Simulation summary

Crystal	Space group	Case	Functional	Remark	Result	measured
WMoTe4	Pmn21	-	LDA	doubtful: it includes the strain energy of another functional's geometry	enthalpy of formation -0.2 eV atom⁻¹	-
LaIrGe3	I4mm	(100) face, 4.5 Å thick	PBE	-	γ_surf 1.0 J m-2	-
B1 strontium oxide	-	(001) face, 15.4 Å thick	r²SCAN	-	electron affinity χ 0.7 eV	SrO (Fm-3m): electron affinity = 1 eV
TiNbSi4	P21/m	(010) surface, 5.4 Å film	PBEsol	-	workfunction 4.6 eV	-
NbMoS4	Cm	freestanding sheet, 2-layer-thick film	PBE+D3(BJ)	-	cleavage energy 0.6 J m-2	-
3R-WS2	R3m	sheet, 1 layer	PBE+D3(BJ)	-	cleavage energy 0.5 J m-2	-
Li2ZrTeO6	R3	Ni substituting for Li (site 2 of 2), 1 in 8	r²SCAN	doubtful: the moment doesn't fit the electron count, so bands are partly filled on this k-mesh	total spin moment ms of the cell 2.108 μ_B; maximum site-projected spin moment 1.630 μ_B	-
Ga2AlN3	P6_3mc	neutral N vacancy (next to 4 Ga), simulation box of 48 atoms	HSEsol	-	theoretical maximum gap around the Fermi energy 2.196 eV; theoretical HOMO-LUMO energy gap ΔEHL 0.000 eV	Ga2AlN3 (alloy, P63mc): band gap = 4.09 eV (film, photoluminescence peak)
ZrPtGe2	Pmn2_1	(010) face, 12.4 Å thick	PBEsol	-	γ_surf 1.3 J m-2	-
Fe2Ni	P-3m1	-	MACE-MPA-0 (machine-learned potential)	-	cell volume per atom 12 Å³ per atom	-
zinc ferrite	I4_1/amd	-	PBE0	-	theoretical maximum gap around the Fermi energy 3.480 eV; theoretical HOMO-LUMO energy gap ΔEHL 3.480 eV; maximum site-projected spin moment 4.220 μ_B	ZnFe2O4 (Fd-3m): ordered moment = 4 μB (for Fe, 4.2 K); ZnFe2O4 (phase not stated): optical gap = 1.9 eV (absorption edge at 653 nm)
In2CTe	R3m	-	PET-MAD-S 1.6 (machine-learned potential)	-	polycrystalline shear modulus in the Voigt-Reuss-Hill approximation 26.72 GPa; Hill Young's modulus EH 69.18 GPa; elastic stiffness coefficient c11 113.0 GPa; elastic stiffness coefficient c12 33.31 GPa; elastic stiffness coefficient c13 28.63 GPa; elastic stiffness coefficient c33 99.49 GPa	-
hexagonal close-packed ruthenium	-	-	PBE	-	cell volume per atom 14 Å³ per atom	volume = 13.55 Å³/atom (diffraction)
NbW3S5Se3	Cm	neutral Se-on-S antisite (site 2 of 5), simulation box of 24 atoms	GFN1-xTB (tight binding)	-	D(E) averaged from about 0.4 eV below to about 0.4 eV above EF 0.297 states/eV per atom	-
In3NPAs	Imm2	neutral interstitial O atom, simulation box of 30 atoms	PBEsol	-	theoretical HOMO-LUMO energy gap ΔEHL 0.000 eV	-
ordered Ge0.5Si2.5N4	Pm	neutral N vacancy (site 3 of 8), simulation box of 28 atoms	PBE	doubtful	total spin moment ms of the cell 0.498 μ_B; maximum site-projected spin moment 0.071 μ_B	-
WC-type NbN	P-6m2	neutral Nb vacancy, 36-atom cell, N-rich	PBEsol	-	formation enthalpy 1.0 eV	-
TiAl2	I41/amd	Fe substituting for Al (next to 6 Al and 6 Ti), 1 in 16	PBEsol	doubtful: it includes the strain energy of another functional's geometry	substitution energy 0.7 eV	-
TiTaO4	I4_1md	-	r²SCAN	-	cell volume per atom 11 Å³ per atom	-
tetragonal Bi2Pd	-	Sb atom occupying a Bi lattice site, -1.2% biaxial strain in the (001) plane, 1/18 doping	vdW-DF-C09	-	D(E) averaged from about 0.4 eV below to about 0.4 eV above EF 0.385 states/eV per atom	-
LiCrSSe	R3m	(11-20) face, 3.6 Å thick	PBE	-	workfunction 4.8 eV	-
perovskite RbMnF3	Pm-3m	-	PBE	not the ground state	magnetization M 1.0 μB per atom	-
NbW2Mo2	C2/m	-	MACE-MPA-0 (machine-learned potential)	-	polycrystalline shear modulus in the Voigt-Reuss-Hill approximation 119.5 GPa; Hill Young's modulus EH 318.1 GPa	-
Bi2FeAlO6	R3	Pb substituting for Fe, 1 in 4	PBEsol	not the ground state	total spin moment ms of the cell 14 μ_B; maximum site-projected spin moment 3.833 μ_B	-